* Be$_{3}$ZnSe$_{4}$ [P$\bar{4}$3m], $\mathrm{Cu_{Zn}}$ center, 1/8 substitution: PBEsol calculated widest gap near the Fermi level 2.348 eV, calculated gap between filled and empty levels 0.000 eV
* SnPtS$_{3}$Se [Cm], two-dimensional crystal, 1 layer thick: r2SCAN+D3(BJ) cleavage energy 0.34 J/m2
* Ca$_{3}$Au$_{9}$Sn$_{2}$ [C2/m], neutral $\mathrm{He_{i}}$ center, pure-element reservoirs, 28-atom supercell: r2SCAN+SOC (remark: doubtful: it includes the strain energy of another functional's geometry) defect formation energy 1.11 eV
* L12 TaRh$_{3}$, $\mathrm{In_{Ta}}$ center, 1/8 substitution: PBEsol density of states within about 0.4 eV of the Fermi level 0.679 states/eV per atom
* MgZn2-type UNi$_{2}$: PBEsol energy of formation -0.22 eV/atom; vs lab value: formation enthalpy -113.7 kJ/mol (295 K, solution calorimetry in liquid aluminium)
* SrBi$_{2}$O$_{4}$ [C2/m], $\mathrm{P_{O}}$ center (site 2 of 4), 1/16 substitution: PBEsol calculated widest gap near the Fermi level 1.258 eV, calculated gap between filled and empty levels 0.258 eV
* Lu2CCl2 [R-3m], sheet, 1 layer: rev-vdW-DF2 electron affinity 4.95 eV
* LaIrGe$_{2}$Si [I4mm]: r2SCAN+SOC energy of formation -0.79 eV/atom
* ordered CuAl$_{0.5}$Ga$_{0.5}$O$_{2}$ [Imm2]: LAK (remark: doubtful: it includes the strain energy of another functional's geometry) energy of formation -2.00 eV/atom
* ordered Ga$_{0.2}$Al$_{0.8}$P$_{0.4}$As$_{0.6}$ [R3m], neutral $\mathrm{P_{As}}$ center (site 2 of 3), pure-element reservoirs, 70-atom supercell: PBEsol defect formation energy -0.30 eV
* SrIrCoSi$_{2}$ [I$\bar{4}$m2], $\mathrm{Mn_{Co}}$ center, 1/5 substitution: MACE-MPA-0 (machine-learned potential) substitution energy 0.47 eV
* Ta$_{4}$AlC$_{3}$ MAX phase, $\mathrm{Cu_{Al}}$ center, 16.7% Cu-doped: PBEsol density of states within about 0.4 eV of the Fermi level 0.250 states/eV per atom
* BeTl$_{2}$SiTe$_{4}$, film with its surfaces parallel to the (100) planes, thickness t ≈ 8 Å (ordered-cell indices), Se substitution at the outermost Te sites: PBEsol mean distance to the nearest neighbour 2.583 Å, height between the outermost atoms 6.389 Å, distance from a replaced site to the nearest atom of the rest of the film 2.252 Å
* Ti$_{9}$Ta$_{2}$Pd$_{16}$ [Cm], closely spaced impurity pair: r2SCAN+SOC (remark: doubtful: it includes the strain energy of another functional's geometry) interaction energy of the pair (negative for attraction) -0.410 eV
* (110)-oriented RhCu$_{4}$Al$_{5}$ surface [P4/m], d$_{slab}$ = 13.9 Å: vdW-DF-C09 (remark: doubtful: it includes the strain energy of another functional's geometry) surface energy 2.04 J/m2
* (001)-oriented Pt$_{3}$Sn$_{4}$ surface [C2/m], d$_{slab}$ = 5.4 Å: HSE06 calculated band gap 0.00 eV
* Mg2PtSn [P63/mmc], (0001) surface, 12.6 Å film: rMS-RPBEl work function 2.55 eV
* (100)-oriented TiCuSb surface [I4/mmm], d$_{slab}$ = 11.6 Å: SG4 density of states within about 0.2 eV of the Fermi level 0.638 states/eV per atom
* NaBaBO$_{3}$ [C2/m], $\mathrm{N_{O}}$ center (site 1 of 2), 1/24 substitution: HSE06 lattice constant a 9.579 Å, lattice constant b 5.564 Å, lattice constant c 6.228 Å, mean distance from the doped site to its nearest neighbour 1.436 Å, change in volume per atom 0.652 %
* Mg2Ga5 [I4/mmm], Cu substituting for Mg, 1 in 12: r2SCAN+SOC (remark: doubtful: it includes the strain energy of another functional's geometry) substitution energy 0.96 eV
* SnSi7 [Pmm2], Al substituting for Si (site 4 of 7), 1 in 28: r2SCAN substitution energy 0.29 eV
* Y$_{4}$PSe$_{2}$S [P2/m], $\mathrm{Cl_{S}}$ center, 1/4 substitution: BEEF-vdW density of states within about 0.4 eV of the Fermi level 0.404 states/eV per atom
* PbTiO$_{3}$ [C2/m]: r2SCAN+rVV10 volume 13.7 Å³/atom; vs lab value: PbTiO3 (P4mm): volume 12.67 Å³/atom (158 K, diffraction)
* (001)-oriented CsVSe$_{2}$ surface [C2/c], d$_{slab}$ = 5.3 Å: PBEsol electron affinity 3.52 eV